compound	symmetry	method	remark	calculated Eg [eV]	experimental value
Cu16Mo7O32Se	#23	r²SCANh	-	2.34	-
rhombohedral bismuth ferrite	-	HSE06 hybrid DFT	-	3.55	-
CuAgSe2	#12	r2SCAN meta-GGA	-	0.00	-
Ca2O2F2	#12	an optimally tuned hybrid	-	8.21	-
Al2SiTe	#122	r²SCANh	-	1.70	-
RaSrNb4N8	P-31m	HSE06 hybrid DFT	-	3.27	-
δ-gallium selenide	-	DD-RSH-CAM with spin-orbit coupling	-	2.20	GaSe (P63mc): band gap = 3.5 eV (film, 1 layer, 77 K, scanning tunnelling spectroscopy)
Ba2BiIrO6	R-3	r2SCAN meta-GGA	without spin-orbit coupling	0.00	-
Ga8Ag7NaSe8S8	#1	r²SCANh	-	1.98	-
CdMgO2	#156	DD-RSH-CAM with spin-orbit coupling	-	3.58	-
U3Pt3Sn4	I-43d	r2SCAN meta-GGA	-	0.00	-
scheelite-type strontium molybdate	-	r2SCAN meta-GGA	-	4.16	-